Within WC, NaCuS in P4/nmm (+3% biaxial strain in the (001) plane) (remark: doubtful: the gap is so narrow that the bands may be inverted) is found to have a m<sub>e</sub>* of 0.09 m₀. Ga<sub>6</sub>AlInP<sub>8</sub> in Pm (under uniaxial strain of -1.6% in the [010] direction) was studied in CHGNet 0.3.0+D3(BJ) (machine-learned potential), where its cell volume per atom equals 20.6 A^3/atom. Within DFT-r2SCAN, AgMo<sub>3</sub> in Cmmm is found to have a density of electronic states g(E) within roughly 0.2 eV on either side of the Fermi level of 0.636 states/eV per atom and a Fermi velocity averaged over the Fermi surface of 5.898 10⁵ m/s. A sheet of MnNiP2S6 (+1% uniaxial strain along a shortest lattice vector) was studied in DFT-PBE, where its VBM depth below vacuum equals 5.33 eV. ordered NiGe<sub>0.5</sub>Si<sub>0.5</sub> in P2<sub>1</sub> (ε<sub>biax</sub> = -2% in the (001) plane) was studied in PET-OMat-S (machine-learned potential), where its cell volume per atom equals 12.3 A^3/atom. Within rev-vdW-DF2, Hg<sub>4</sub>SnSe<sub>4</sub>Te in R3m (remark: doubtful) is found to have a density of electronic states g(E) within roughly 0.2 eV on either side of the Fermi level of 0.294 states/eV per atom. Y2InGaO6 in R3 (at 16 GPa) was studied in WC (remark: doubtful), where its hole effective mass (harmonic mean over directions) equals 2.286 m₀. ordered NbAs<sub>0.5</sub>P<sub>0.5</sub> in Cm (under uniaxial strain of +1% in the [001] direction) was studied in DFT-PBEsol, where its cell volume per atom equals 16.4 A^3/atom. Within DFT-PBEsol, Li<sub>2</sub>NbBiO<sub>6</sub> in R-3 (ε<sub>biax</sub> = +1.5% in the (0001) plane) is found to have a calculated E<sub>g</sub> of 1.24 eV. Experiment gives unstrained LiNbO2 (P63/mmc) a volume of 9.66 Å³/atom (diffraction). Within DFT-PBE, lithium niobite in P6<sub>3</sub>/mmc (ε<sub>biax</sub> = -0.5% in the (0001) plane) is found to have a cell volume per atom of 9.6 A^3/atom. PbNiCl<sub>4</sub> in C2/m ((100) biaxial strain, ε<sub>∥</sub> = -4.5%, ε<sub>⊥</sub> = 0) was studied in rev-vdW-DF2, where its maximum atom-resolved spin moment equals 1.423 μ_B, its energy relative to the unstrained structure equals 31.93 meV/atom and its mean in-plane normal stress in the tension-positive convention equals -4.834 GPa. Rb4PCl in P-6m2 was studied in DFT-PBEsol, where its cell volume per atom equals 34.9 A^3/atom. Within SevenNet-0+D3(BJ) (machine-learned potential), YSc<sub>2</sub>AlN<sub>4</sub> in I-4m2 (under uniaxial strain of -0.75% in the [100] direction) is found to have an energy relative to the unstrained structure of 0.580 meV/atom and an axial stress under uniaxial loading (tensile positive) of -2.170 GPa. Within PBE0@PBE, NaAgH<sub>2</sub>O<sub>2</sub> in P2<sub>1</sub>2<sub>1</sub>2 is found to have a calculated smallest direct gap of 4.042 eV. ordered W<sub>0.5</sub>Mo<sub>0.5</sub>Se<sub>2</sub> in P-6m2 (ε<sub>biax</sub> = -1.2% in the (0001) plane) was studied in DFT (LDA), where its lowest Γ-point phonon frequency excluding acoustic modes (imaginary reported as negative) equals 30.53 cm-1. AlScHf<sub>2</sub>O<sub>7</sub> in C2 was studied in DFT-PBEsol, where its volumetric mass density equals 6.638 g/cm³, its average nearest-neighbor distance equals 1.893 Å, its lattice constant a equals 7.051 Å, its b-axis lattice constant equals 7.447 Å, its unit-cell parameter c equals 5.281 Å and its angle β between the conventional lattice vectors a and c equals 102.6 degrees.